Computed values

When TaNb2WS8 (Imm2) (on the lattice of TaNb2WSe8) is calculated with r2SCAN+rVV10, the electronic density of states near the Fermi level (within about 0.4 eV) is 0.554 states/eV per atom. When Zn<sub>2</sub>Ni<sub>4</sub>TiGe (Immm) is calculated with r2SCAN+rVV10, the E<sub>f</sub> is -0.31 eV/atom. When Zn<sub>2</sub>Cd<sub>2</sub>SeTe<sub>3</sub> (Fmm2) (C2-ordered) is calculated with GW (G0W0 from HSE06), the computed band gap is 1.75 eV. When Cu<sub>6</sub>NiNb<sub>2</sub>Ti (P4mm) is calculated with AM05, the E<sub>f</sub> is 0.02 eV/atom. We ran rVV10 on Np2Rh2Sn (P4/mbm) and found that its E<sub>f</sub> is -0.52 eV/atom. When Rh<sub>3</sub>CaGe<sub>2</sub> (P6/mmm) is calculated with DFT (r2SCAN), the lattice parameter a is 5.634 Å, the c-axis length is 3.717 Å, the theoretical density is 8.031 g/cm^3, the mean distance to the closest neighbouring atom is 2.600 Å, the shortest Ca–neighbor distance in the first coordination shell is 3.253 Å and the maximum distance from Ca to its first-shell neighbors is 3.717 Å. When Cr<sub>7</sub>Ta (I4/mmm) (P = 6 GPa) is calculated with DFT (PBEsol), the volume is 11.7 Å^3/atom. We ran hybrid DFT (HSE06) on NiZrSi<sub>3</sub> (P2/m) and found that its computed band gap is 0.00 eV. We ran TM on BiSnS (C2/m) and found that its electronic density of states near the Fermi level (within about 0.2 eV) is 0.233 states/eV per atom. When NaBaAs (P-62m) is calculated with hybrid DFT (HSE06), the computed band gap is 1.39 eV. We ran SevenNet-l3i5 (machine-learned potential) on SnMg<sub>6</sub>Ba<sub>2</sub>Si<sub>2</sub> (Cm) and found that its E<sub>f</sub> is -0.26 eV/atom. When Mo<sub>2</sub>WTe<sub>6</sub> (C2/m) ((001) in-plane biaxial strain of +1.2%) is calculated with HISS (remark: doubtful: the average over energy may be far from the value at the Fermi level itself, and can even change the other way), the electronic density of states near the Fermi level (within about 0.2 eV) is 0.463 states/eV per atom. We ran AM05 on Al<sub>7</sub>Ag<sub>2</sub>LaCa<sub>2</sub> (R-3m) (remark: doubtful: it includes the strain energy of another functional's geometry) and found that its E<sub>f</sub> is -0.37 eV/atom. When PtZrSr<sub>2</sub>O<sub>6</sub> (I4/m) is calculated with SevenNet-l3i5+D3(BJ) (machine-learned potential) (remark: without LO-TO splitting), the ω<sub>max</sub>(Γ) is 810 cm^-1. We ran SevenNet-0 (machine-learned potential) on Sn<sub>4</sub>Si<sub>3</sub> (R3m) and found that its volume is 28.7 Å^3/atom. When SbTlF6 (R-3) is calculated with AM05, the E<sub>f</sub> is -2.12 eV/atom. When Fe<sub>2</sub>SrBa<sub>3</sub>Se<sub>9</sub> (P3m1) is calculated with hybrid DFT (HSE06) (remark: not the ground state), the electronic density of states near the Fermi level (within about 0.4 eV) is 0.304 states/eV per atom, the spin polarisation in the vicinity of the Fermi level is -0.84 % and the highest spin moment of any atom is 3.716 μB. We ran OFR2 on Mo<sub>2</sub>Hf<sub>5</sub> (I4/mmm) and found that its electronic density of states near the Fermi level (within about 0.2 eV) is 1.185 states/eV per atom. When AuNaH<sub>2</sub>S<sub>2</sub> (Pm) (at the lattice parameters of NaAgH<sub>2</sub>S<sub>2</sub>) is calculated with DFT (PBEsol), the computed band gap is 0.96 eV. When Sn2Cr3S8 (C2/m) is calculated with hybrid DFT (HSE06), the highest spin moment of any atom is 2.991 μB. We ran r2SCAN+rVV10 on Mo<sub>2</sub>GeSe<sub>6</sub> (C2/m) and found that its volume is 22.1 Å^3/atom. We ran HSE06+D3 on C23H25NO4 (P-1) and found that its maximum distance from N to its first-shell neighbors is 1.025 Å. When TiZrSr<sub>2</sub>O<sub>6</sub> (P2<sub>1</sub>/c) (at the lattice parameters of Sr<sub>2</sub>ZrSnO<sub>6</sub>) is calculated with DFT (r2SCAN), the m<sub>e</sub>* is 0.78 m₀. In the lab, SrBPO5 (P3221) shows a volume of 11.75 Å³/atom (diffraction). We ran DFT (r2SCAN) on stillwellite-type SrBPO<sub>5</sub> and found that its volume is 11.6 Å^3/atom. When PbNi<sub>2</sub>Y (P6<sub>3</sub>/mmc) is calculated with SCAN+rVV10 (remark: doubtful: it includes the strain energy of another functional's geometry), the E<sub>f</sub> is -0.37 eV/atom. In experiments on MnS (α, Fm-3m) at ambient pressure, the ordered moment is 5 μB (for Mn, low temperature, neutron diffraction). We ran mTASK on MnS (P4<sub>2</sub>/mnm) (P = 5 GPa) and found that its highest spin moment of any atom is 4.222 μB. When Ga<sub>4</sub>In<sub>3</sub>P<sub>3</sub>As<sub>4</sub> (R3m) is calculated with TM, the computed minimum direct energy gap is 0.157 eV. We ran MACE-MPA-0 (machine-learned potential) on In4AlP3As2 (I-4m2) and found that its G<sub>H</sub> is 27.48 GPa, its Young's modulus (Voigt–Reuss–Hill average) is 72.34 GPa, its elastic constant C<sub>11</sub> is 111.3 GPa, its elastic constant C<sub>12</sub> is 31.75 GPa, its elastic constant C<sub>13</sub> is 55.26 GPa and its elastic constant C<sub>33</sub> is 83.65 GPa. We ran hybrid DFT (HSE06) on ZrPtNi3Pd (Cm) (Cm order with 42% unlike pairs) and found that its electronic density of states near the Fermi level (within about 0.4 eV) is 0.533 states/eV per atom. We ran DFT (PBEsol) on Al<sub>3</sub>In<sub>2</sub>N<sub>3</sub>P<sub>2</sub> (R3m) and found that its optical reflectivity at a wavelength of 589 nm is 22.30 %, its real refractive index (589 nm) is 2.772, its imaginary refractive index (589 nm) is 0.206, its real refractive index (193 nm) is 2.002 and its imaginary refractive index (193 nm) is 2.251. When Cu<sub>3</sub>AgRu<sub>2</sub> (Amm2) (+1.5% [001] uniaxial strain) is calculated with DFT (r2SCAN), the lattice parameter a is 4.429 Å, the unit cell dimension b is 2.497 Å, the c-axis length is 14.59 Å, the theoretical density is 10.30 g/cm^3, the mean distance to the closest neighbouring atom is 2.497 Å and the shortest Cu–neighbor distance in the first coordination shell is 2.497 Å. Measurements on Al2Se3 (defect wurtzite, P63mc) find a band gap of 3.1 eV (300 K). We ran evGW0@PBEsol on Al<sub>2</sub>Se<sub>3</sub> (Pna2<sub>1</sub>) and found that its computed minimum direct energy gap is 1.883 eV.